First-principles data

r²SCAN run on WMoGeSi₃ (P4mm, No. 99) finished: lattice constant a = 3.237 Å, lattice constant c = 7.913 Å
r²SCAN run on PtCu3 (Pm-3m) finished: lattice constant a = 3.688 Å; vs measured: a = 3.68 Å (cP4)
r²SCAN run on YPt5Al2 (I4/mmm) finished: lattice constant a = 4.092 Å, lattice constant c = 15.09 Å, density = 14.70 g/cm³, mean distance to the nearest neighbour = 2.654 Å, shortest distance between two atoms = 2.574 Å; vs measured: a = 4.075, c = 14.948 Å (polycrystal, Guinier powder X-ray diffraction)
GGA-PBEsol run on H-phase Ti₂AlC, Cr_Al center, site fraction 1/8 finished: lattice constant a = 3.027 Å, lattice constant c = 13.68 Å, mean distance from the doped site to its 12 nearest neighbours = 2.946 Å, change in volume per atom = -0.384 %
GGA-PBEsol run on Cr₃PtN (Pm3̄m, No. 221) (remark: not the ground state; doubtful) finished: lattice constant a = 3.788 Å; vs measured: a = 3.879 Å (experimental column of Table 9.1)
r²SCAN run on Mo₂NiAl₅ (P4/mmm, No. 123), Mn_Mo center (next to 12 Al), site fraction 1/8 (remark: doubtful: the cells may be in different spin or electronic states, so their differences needn't come from the stated change) finished: lattice constant a = 3.758 Å, lattice constant c = 8.112 Å, mean distance from the doped site to its 12 nearest neighbours = 2.779 Å, change in volume per atom = -0.069 %
r²SCAN run on Mg3CdZn2Te6 (Cm), Li substituting for Zn (site 1 of 2), 16.7% Li finished: lattice constant a = 19.70 Å, lattice constant b = 4.482 Å, lattice constant c = 9.026 Å, mean distance from the doped site to its 4 nearest neighbours = 2.760 Å, change in volume per atom = 0.255 %
r²SCAN run on Sc3In2Al2N7 (R-3m), Zn substituting for In, 16.7% Zn finished: lattice constant a = 3.119 Å, lattice constant c = 53.74 Å, mean distance from the doped site to its 6 nearest neighbours = 2.274 Å, change in volume per atom = -0.973 %
r²SCAN run on ordered Hf₀.₅Ti₀.₅Zn (P4/mmm, No. 123), Nb_Ti center, site fraction 1/8 finished: lattice constant a = 3.214 Å, lattice constant c = 6.378 Å, mean distance from the doped site to its 8 nearest neighbours = 2.757 Å, change in volume per atom = 0.398 %
GGA-PBEsol run on Ge3STe2 (P1) finished: lattice constant a = 4.188 Å, lattice constant b = 7.073 Å, lattice constant c = 10.65 Å
r²SCAN+D3(BJ) run on MgVI₄ (R3̄m, No. 166), Ba_Mg center, site fraction 1/4 finished: lattice constant a = 4.228 Å, lattice constant c = 41.20 Å, mean distance from the doped site to its 6 nearest neighbours = 3.246 Å, change in volume per atom = 6.191 %
r²SCAN run on Yb₂Pd₂In (P4/mbm, No. 127), Mg_In center, site fraction 1/6 finished: lattice constant a = 7.488 Å, lattice constant c = 3.884 Å, mean distance from the doped site to its 4 nearest neighbours = 2.892 Å, change in volume per atom = 0.103 %
r²SCAN run on TaPd₂ (Immm, No. 71), Sn_Ta center, site fraction 1/9 finished: lattice constant a = 2.970 Å, lattice constant b = 3.739 Å, lattice constant c = 8.484 Å, mean distance from the doped site to its 12 nearest neighbours = 2.844 Å, change in volume per atom = 1.073 %
r²SCAN run on NbNi₉Si₂ (P4/mmm, No. 123), Ag_Ni center (site 1 of 4), site fraction 1/36 finished: lattice constant a = 3.585 Å, lattice constant c = 10.38 Å, mean distance from the doped site to its 12 nearest neighbours = 2.611 Å, change in volume per atom = 1.422 %
r²SCAN+D3(BJ) run on HfTaNb₂S₈ (C2/m, No. 12) finished: lattice constant a = 13.14 Å, lattice constant b = 3.428 Å, lattice constant c = 11.88 Å, density = 5.554 g/cm³, mean distance to the nearest neighbour = 2.466 Å, β of the conventional cell = 116.4 °
r²SCAN run on trigonal lithium metaniobate, Pd_Nb center, site fraction 1/8 finished: lattice constant a = 5.120 Å, lattice constant c = 13.80 Å, mean distance from the doped site to its 6 nearest neighbours = 1.989 Å, change in volume per atom = -1.057 %
r²SCAN run on WPd₆Zn (P4/mmm, No. 123), Au_Pd center (next to 8 Pd, 2 W and 2 Zn), site fraction 1/24 finished: lattice constant a = 3.888 Å, lattice constant c = 7.814 Å, mean distance from the doped site to its 12 nearest neighbours = 2.778 Å, change in volume per atom = 0.543 %
r²SCAN run on 2H-copper aluminum dioxide (P6₃/mmc, No. 194), Pb_Al center, 12.5% Pb doping finished: lattice constant a = 2.949 Å, lattice constant c = 11.37 Å, mean distance from the doped site to its 6 nearest neighbours = 2.197 Å, change in volume per atom = 8.154 %
HSE run on RbNaMg₂P₂ (P4mm, No. 99) finished: lattice constant a = 4.368 Å, lattice constant c = 7.938 Å
GGA-PBEsol run on nickel(II) aluminate (I4₁/amd, No. 141), B_Ni center, site fraction 1/4 finished: lattice constant a = 5.596 Å, lattice constant c = 8.061 Å, mean distance from the doped site to its 4 nearest neighbours = 1.579 Å, change in volume per atom = -3.902 %
r²SCAN run on Fe3PtNi4 (R-3m) finished: lattice constant a = 5.111 Å, lattice constant c = 12.56 Å
r²SCAN run on fluorite-type PtSn₂, Lu_Pt center, site fraction 1/8 finished: lattice constant a = 6.559 Å, mean distance from the doped site to its 8 nearest neighbours = 2.962 Å, change in volume per atom = 3.654 %
r²SCAN+D3(BJ) run on ordered HfS₁.₇₅Te₀.₂₅ (Pm, No. 6), Sb_Te center, site fraction 1/4 finished: lattice constant a = 6.363 Å, lattice constant b = 3.631 Å, lattice constant c = 12.26 Å, mean distance from the doped site to its 3 nearest neighbours = 2.928 Å, change in volume per atom = -0.152 %
r²SCAN run on Ti₂Pd₂Ni₂InAl (P4̄m2, No. 115), Fe_Pd center, site fraction 1/8 finished: lattice constant a = 4.290 Å, lattice constant c = 6.238 Å, mean distance from the doped site to its 13 nearest neighbours = 2.726 Å, change in volume per atom = -1.289 %